Calculated properties

NbW2GeSi5 [#8], neutral point defect v_{Si} (site 5 of 5), 27-atom supercell, referenced to the pure elements
functional: PET-OMAD-S (machine-learned potential)
E$_f$: 2.64 eV

Al$_2$C$_3$Zr$_5$ [R-3m, No. 166], Ta-on-Zr substitution (site 1 of 3), 6.67% Ta-doped
functional: PBE
DOS near E$_F$ (about ±0.4 eV): 0.340 states/eV per atom

MoS$_2$Se$_2$W [P-6m2, No. 187]
functional: HSE06
calculated largest gap near E$_F$: 1.385 eV
calculated electronic gap between occupied and empty levels: 1.385 eV
experiment: MoS2Se2W (alloy, P63/mmc): optical gap = 1.74 eV (nanostructure, UV-Vis absorbance)

Co$_2$Pd$_4$Si$_3$ (010) surface [Amm2, No. 38], thickness t = 5.2 Å
functional: SevenNet-0 (machine-learned potential)
surface energy σ: 1.80 J/m2

Cl$_4$MgZn [C2/m, No. 12], In-on-Mg substitution, biaxial strain: +1.6%, strain plane: (100) ({0001} in the hexagonal basis), doping level: 1 in 6
functional: r²SCAN+rVV10
total spin magnetic moment of the cell: 1 μ_B
highest spin magnetic moment among all atomic sites: 0.334 μ_B

Cu$_3$InO$_6$Y$_2$ [C2/m, No. 12]
functional: PBEsol
calculated density: 5.465 g/cm^3
average nearest-neighbor distance: 1.919 Å
a: 5.981 Å
lattice constant b: 10.36 Å
cell length c: 6.025 Å
β angle of the conventional unit cell: 109.4 °

NaS$_2$ (110) surface [I-42d, No. 122], thickness t = 6.9 Å
functional: HSE06@PBE
ionisation energy: 6.03 eV

CuBiSCl2 [Cmcm], Zr substituting for Bi, 25% Zr
functional: r²SCAN+D3(BJ)
a: 4.033 Å
lattice constant b: 12.38 Å
cell length c: 8.357 Å
⟨d⟩ from the doped site to its 4 NNs: 2.679 Å
relative change in mean atomic volume: -2.063 %

Mo$_2$Nb [P-3m1, No. 164]
functional: PBEsol
DOS near E$_F$ (about ±0.4 eV): 0.565 states/eV per atom

GePt$_2$Si [Pmma, No. 51], neutral Ge vacancy defect, calculated in a cell of 32 atoms
functional: PBEsol
DOS near E$_F$ (about ±0.4 eV): 0.202 states/eV per atom

Al3GaN4 [Pm-3m]
functional: PBEsol
mean clamped-ion dielectric constant: 5.791
polarization-averaged long-wavelength refractive index: 2.406
refractive index difference n$_e$ − n$_o$: 0.000

Ca3NP [Pm-3m]
functional: PBE
bulk modulus B: 63 GPa

NbSnSe3S [Pm]
functional: PBE+D3(BJ)
DOS near E$_F$ (about ±0.4 eV): 0.367 states/eV per atom
mixing energy relative to NbSnS$_4$ and NbSnSe$_4$ in the P2/m structure: -5.237 meV/atom

Al$_2$NiRu [P4/mmm, No. 123]
functional: MACE-MPA-0 (machine-learned potential)
Hill shear modulus: 102.2 GPa
Hill Young's modulus E$_H$: 256.7 GPa
stiffness matrix element C11: 312.0 GPa
stiffness matrix element C12: 128.5 GPa
stiffness matrix element C13: 101.3 GPa
stiffness matrix element C33: 299.1 GPa

C$_3$Ta$_2$Zr (100) surface [P2$_1$/m, No. 11], thickness t = 5.5 Å
functional: PBEsol
average nearest-neighbor distance: 2.097 Å
slab thickness between the outermost nuclei: 4.273 Å
minimum distance between any two atoms: 2.050 Å

As$_3$B$_{12}$BiP$_6$Sb$_2$ [Pm, No. 6]
functional: r²SCAN
mean bond length at the Sb site for 4-fold coordination: 2.214 Å
mean bond length at the Bi site for 4-fold coordination: 2.272 Å